DFT results

BEEF-vdW gives MgB$_{2}$O$_{4}$ (magnesium metaborate) (space group C2/c) (compare: mixture) a formation energy calculated with the BEEF-vdW functional of -2.501 eV per atom, a BEEF-vdW ensemble spread in E$_{form}$ of 0.247 eV per atom, an ensemble error estimate for the energy with respect to the mixture of competing phases of 29 meV atom⁻¹ and a fraction of the ensemble in which it is lower in energy than the mixture of competing phases of 1 %.
BEEF-vdW predicts that NiB (nickel monoboride) (space group Cmcm) (compare: mixture) has a formation energy calculated with the BEEF-vdW functional of -0.210 eV per atom, a BEEF-vdW ensemble spread in E$_{form}$ of 0.100 eV per atom, an ensemble error estimate for the energy with respect to the mixture of competing phases of 21 meV atom⁻¹ and a fraction of the ensemble in which it is lower in energy than the mixture of competing phases of 43 %. In the lab, it shows a formation enthalpy of -46 kJ/mol (quoted from thermochemical reference data).
BEEF-vdW predicts that AlHo$_{4}$Se$_{2}$ (space group Cmcm) (compare: mixture) has a formation energy calculated with the BEEF-vdW functional of -1.038 eV per atom, a BEEF-vdW ensemble spread in E$_{form}$ of 0.122 eV per atom, an ensemble error estimate for the energy with respect to the mixture of competing phases of 26 meV atom⁻¹ and a fraction of the ensemble in which it is lower in energy than the mixture of competing phases of 2 %.
BEEF-vdW predicts that SrAl$_{4}$O$_{7}$ (strontium dialuminate) (space group C2/c) (compare: mixture) has a formation energy calculated with the BEEF-vdW functional of -3.106 eV per atom, a BEEF-vdW ensemble spread in E$_{form}$ of 0.368 eV per atom, an ensemble error estimate for the energy with respect to the mixture of competing phases of 19 meV atom⁻¹ and a fraction of the ensemble in which it is lower in energy than the mixture of competing phases of 77 %.
BEEF-vdW predicts that monoclinic Pt$_{3}$Si (compare: mixture) has a formation energy calculated with the BEEF-vdW functional of -0.492 eV per atom, a BEEF-vdW ensemble spread in E$_{form}$ of 0.092 eV per atom, an ensemble error estimate for the energy with respect to the mixture of competing phases of 42 meV atom⁻¹ and a fraction of the ensemble in which it is lower in energy than the mixture of competing phases of 25 %. In the lab, Pt3Si (phase not stated) shows a formation enthalpy of -210.9 kJ/mol, or -0.5464 eV/atom.
BEEF-vdW predicts that B$_{2}$RuY (space group Pnma) (compare: mixture) has a formation energy calculated with the BEEF-vdW functional of -0.602 eV per atom, a BEEF-vdW ensemble spread in E$_{form}$ of 0.058 eV per atom, an ensemble error estimate for the energy with respect to the mixture of competing phases of 54 meV atom⁻¹ and a fraction of the ensemble in which it is lower in energy than the mixture of competing phases of 63 %.
BEEF-vdW predicts that zinc blende magnesium sulphide (compare: structure) has a formation energy calculated with the BEEF-vdW functional of -1.494 eV per atom, a BEEF-vdW ensemble spread in E$_{form}$ of 0.220 eV per atom, an ensemble standard deviation of the energy relative to the lower-energy structure reported in its trial of 53 meV atom⁻¹ and a percentage of ensemble members favoring it over the trial's reported lower-energy structure of 56 %. Measurements on MgS (rock salt, Fm-3m) find a formation enthalpy of -346 kJ/mol.
BEEF-vdW gives AsTe (space group Fm-3m) (compare: mixture) a formation energy calculated with the BEEF-vdW functional of 0.158 eV per atom, a BEEF-vdW ensemble spread in E$_{form}$ of 0.089 eV per atom, an ensemble error estimate for the energy with respect to the mixture of competing phases of 64 meV atom⁻¹ and a fraction of the ensemble in which it is lower in energy than the mixture of competing phases of 1 %.
BEEF-vdW predicts that Ti3ZnC2 (space group P63/mmc) (compare: mixture) has a formation energy calculated with the BEEF-vdW functional of -0.660 eV per atom, a BEEF-vdW ensemble spread in E$_{form}$ of 0.137 eV per atom, an ensemble error estimate for the energy with respect to the mixture of competing phases of 18 meV atom⁻¹ and a fraction of the ensemble in which it is lower in energy than the mixture of competing phases of 36 %.
BEEF-vdW gives Cu2MgSiTeSe3 (space group Cm) (compare: mixture) a formation energy calculated with the BEEF-vdW functional of -0.451 eV per atom, a BEEF-vdW ensemble spread in E$_{form}$ of 0.078 eV per atom, an ensemble error estimate for the energy with respect to the mixture of competing phases of 47 meV atom⁻¹ and a fraction of the ensemble in which it is lower in energy than the mixture of competing phases of 13 %.